Computed values

crystal; space group; system; method; remark; result; observed
LaPdZnSi2 (lanthanum palladium zinc silicide); I-4m2; -; PET-OMAD-S (machine-learned potential); -; formation energy -0.79 eV/atom; -
Al4NP2Sb; P-4m2; +1.6% biaxial strain in the (110) plane, other dimensions held; MACE-MPA-0 (machine-learned potential); -; lowest zone-centre optic mode frequency (negative when imaginary) 73.35 cm-1; -
Mg2O6SiSn; R3; -; CAM-B3LYP; -; computed band-gap energy 8.63 eV; -
spinel nickel germanate; -; +2% (001) biaxial strain; hybrid DFT (HSE06); -; "ρ 5.930 g/cm³; mean nearest-neighbor separation 1.859 angstrom; shortest Ni–neighbor distance in the first coordination shell 2.042 angstrom; distance from Ni to its farthest first-shell neighbor 2.095 angstrom; strain perpendicular to the (001) plane -1.883 %"; -
Ti2AlCu; P4/mmm; on the lattice of Ti2AlAg; optB86b-vdW+SOC; -; total magnetic moment per atom 0.00 μB/atom; -
Ba-Mg compound BaMg; Imma; -; N12; -; "density of electronic states g(E) within roughly 0.2 eV on either side of the Fermi level 1.080 states/eV per atom; Fermi-surface average of v_F 3.619 10⁵ m/s"; -
Ti2Au; I4/mmm; -; PET-OMat-S (machine-learned potential); -; formation energy -0.37 eV/atom; -
AsGaIn2N2; P3m1; at the lattice parameters of In2AlN2As; DFT-PBEsol; -; lowest zone-centre optic mode frequency (negative when imaginary) 19.32 cm-1; -
Li2CuRh3S6 (lithium copper rhodium sulfide); R-3; -; PET-OMat-S (machine-learned potential); -; volume 15.6 Å3/atom; -
Bi2SeTe2; Cm; -; r2SCAN+D3(BJ); -; formation energy -0.32 eV/atom; Bi2SeTe2 (R-3m): formation enthalpy -112 kJ/mol, or -0.232 eV/atom
silicon disulfide (SiS2); P3_221; 4.5 GPa; DFT-PBEsol; -; computed minimum direct band gap 1.986 eV; -
In4AlAs5 (indium aluminum arsenide); Imm2; -; DFT-PBEsol; without LO-TO splitting; top zone-centre optical mode 336 cm-1; -
K2CaCdSb2 (potassium calcium cadmium antimonide); P-4m2; -; HLE17; doubtful; orientationally averaged effective hole mass (harmonic average) 0.494 m₀; -
GeSiC2; P-6m2; +1.5% uniaxial strain along [1-100]; TASK; -; computed band-gap energy 2.21 eV; -
FePd2Cu; Fmmm; -; DFT-PBEsol; -; "density of electronic states g(E) within roughly 0.4 eV on either side of the Fermi level 0.580 states/eV per atom; spin polarisation of the electronic states near the Fermi level -50.38 %; largest on-site spin moment 3.203 μ_B"; -
RbAuS (rubidium gold sulfide); Cmcm; at the lattice parameters of KAuS; DFT-PBEsol; -; lowest zone-centre optic mode frequency (negative when imaginary) 41.18 cm-1; -
Ta-Ir-Co-Al compound TaIrCoAl; R3m; -2% (110) biaxial strain; DFT (r2SCAN); -; "maximum zone-centre vibrational frequency of the computational cell 336.3 cm-1; largest on-site spin moment 1.631 μ_B; ΔE vs. the undeformed cell 16.18 meV/atom; mean in-plane stress σ_∥ (positive = tensile) -9.389 GPa"; -
Cs2TiSe3 (cesium titanium selenide); Cmcm; -1% (010) biaxial strain; DFT-PBEsol; -; lowest zone-centre optic mode frequency (negative when imaginary) 28.96 cm-1; -
Ba-Au-Sn compound BaAu2Sn2; I4/mmm; -; PET-OMAD-S (machine-learned potential); -; volume 25.7 Å3/atom; BaAu2Sn2 (P4/nmm): volume 25.76 Å³/atom (273 K, diffraction)
Cu2GaPSe4; I-42m; -; DFT-PBEsol; -; volume 22.0 Å3/atom; -
Ti-Cu-Zn compound Ti2CuZn; I4/mmm; -; hybrid DFT (HSE06); -; "density of electronic states g(E) within roughly 0.2 eV on either side of the Fermi level 0.800 states/eV per atom; Fermi-surface average of v_F 4.166 10⁵ m/s"; -
Hf-Ti-Ag compound HfTi2Ag3; P4/mmm; -; DFT-PBEsol; -; bulk modulus 127 GPa; -
Mn-Ni-Ir-Pt compound MnNiIrPt; Pmmm; -; PET-OMat-S (machine-learned potential); -; lowest zone-centre optic mode frequency (negative when imaginary) 117.2 cm-1; -
La2AlSi (lanthanum aluminum silicide); Amm2; -; MS0; -; "density of electronic states g(E) within roughly 0.2 eV on either side of the Fermi level 0.847 states/eV per atom; Fermi-surface average of v_F 2.713 10⁵ m/s"; -